r2SCAN predicts that rhombohedral lanthanum aluminium oxide [R-3c] (remark: without LO-TO splitting) has a highest zone-center phonon frequency of 767 cm⁻¹.
r2SCAN predicts that cubic cesium hexaiodozirconate [Fm-3m] (remark: without LO-TO splitting) has a highest zone-center phonon frequency of 179 cm⁻¹.
r2SCAN predicts that trigonal KNaO4S [P3] (remark: without LO-TO splitting) has a highest zone-center phonon frequency of 1210 cm⁻¹.
r2SCAN gives rhombohedral AlCdSbTe [R3m] (remark: without LO-TO splitting) a highest zone-center phonon frequency of 302 cm⁻¹.
r2SCAN predicts that corundum-type diindium trioxide (remark: without LO-TO splitting) has a highest zone-center phonon frequency of 611 cm⁻¹. Experimentally, it has a highest zone-centre phonon of 590 cm⁻¹ (the highest Raman-active mode, of Eg symmetry, at room temperature, by Raman scattering, on a powder).
r2SCAN+rVV10 predicts that orthorhombic AuK2NbO4 [Amm2] (remark: without LO-TO splitting) has a highest zone-center phonon frequency of 831 cm⁻¹.
r2SCAN+rVV10 gives orthorhombic PdSSn [Pca2_1] (remark: without LO-TO splitting) a highest zone-center phonon frequency of 322 cm⁻¹.
r2SCAN gives trigonal CeLaO6Ta [P321] (remark: without LO-TO splitting) a highest zone-center phonon frequency of 748 cm⁻¹.
r2SCAN+rVV10 predicts that monoclinic Br2PbSe6 [C2/m] (remark: without LO-TO splitting) has a highest zone-center phonon frequency of 257 cm⁻¹.
r2SCAN+rVV10 predicts that rhombohedral InSbTeZn [R3m] (remark: without LO-TO splitting) has a highest zone-center phonon frequency of 193 cm⁻¹.
r2SCAN+rVV10 gives LaLuW2N6 [Pc] (remark: without LO-TO splitting) a highest zone-center phonon frequency of 978 cm⁻¹.
r2SCAN+rVV10 gives hexagonal LiPSr [P6_3/mmc] (remark: without LO-TO splitting) a highest zone-center phonon frequency of 415 cm⁻¹.
r2SCAN gives monoclinic NbO15P5 [C2] (remark: without LO-TO splitting) a highest zone-center phonon frequency of 1377 cm⁻¹.
r2SCAN+rVV10 predicts that orthorhombic BiBr2F [Cmcm] (remark: without LO-TO splitting) has a highest zone-center phonon frequency of 382 cm⁻¹.
r2SCAN predicts that InHS2 [Pmn21] (remark: without LO-TO splitting) has a highest zone-center phonon frequency of 2213 cm⁻¹.
r2SCAN gives hexagonal O6RbScSe2 [P6_3mc] (remark: without LO-TO splitting) a highest zone-center phonon frequency of 920 cm⁻¹.
r2SCAN+rVV10 predicts that rhombohedral KPb2SbTe4 [R3m] (remark: without LO-TO splitting) has a highest zone-center phonon frequency of 154 cm⁻¹.
HSE06 predicts that FrLaO2 [R3m] (remark: without LO-TO splitting) has a highest zone-center phonon frequency of 414 cm⁻¹.
r2SCAN+rVV10 gives Cs2Se [Pnma] (remark: without LO-TO splitting) a highest zone-center phonon frequency of 118 cm⁻¹.
r2SCAN gives Sr2LuSbO6 [R-3] (remark: without LO-TO splitting) a highest zone-center phonon frequency of 766 cm⁻¹.
r2SCAN predicts that rhombohedral Cs3F6La [R-3] (remark: without LO-TO splitting) has a highest zone-center phonon frequency of 426 cm⁻¹.
r2SCAN predicts that tetragonal ordered NaAgBr1.5Cl0.5 [P4/mmm] (remark: without LO-TO splitting) has a highest zone-center phonon frequency of 192 cm⁻¹.
r2SCAN+D4 predicts that tetragonal dilithium cyanamide [I4/mmm] (remark: without LO-TO splitting) has a highest zone-center phonon frequency of 2063 cm⁻¹. Measurements on Li2CN2 (I4/mmm) find a highest zone-centre phonon of 2035 cm⁻¹ (powder, diffuse-reflectance FTIR).
r2SCAN+rVV10 predicts that monoclinic ClGeI2Tl [Cm] (remark: without LO-TO splitting) has a highest zone-center phonon frequency of 253 cm⁻¹.
r2SCAN gives tetragonal ordered CuGa0.5Al0.5S2 [I-4] (remark: without LO-TO splitting) a highest zone-center phonon frequency of 437 cm⁻¹.
r2SCAN gives NaLiNb2O6 [Pc] (remark: without LO-TO splitting) a highest zone-center phonon frequency of 906 cm⁻¹.
r2SCAN gives monoclinic zinc iodate [P2_1] (remark: without LO-TO splitting) a highest zone-center phonon frequency of 818 cm⁻¹.
r2SCAN+rVV10 gives orthorhombic cesium metazirconate [Cmcm] (remark: without LO-TO splitting) a highest zone-center phonon frequency of 708 cm⁻¹.
r2SCAN+rVV10 predicts that cubic sodium tetraselenoantimonate (remark: without LO-TO splitting) has a highest zone-center phonon frequency of 255 cm⁻¹.
r2SCAN+rVV10 gives monoclinic ordered LuW0.5Mo0.5N3 [Pc] (remark: without LO-TO splitting) a highest zone-center phonon frequency of 947 cm⁻¹.
r2SCAN+D4 predicts that triclinic BiPS2Se2 [P-1] (remark: without LO-TO splitting) has a highest zone-center phonon frequency of 554 cm⁻¹.
r2SCAN gives K2YScO4 [C2/m] (remark: without LO-TO splitting) a highest zone-center phonon frequency of 523 cm⁻¹.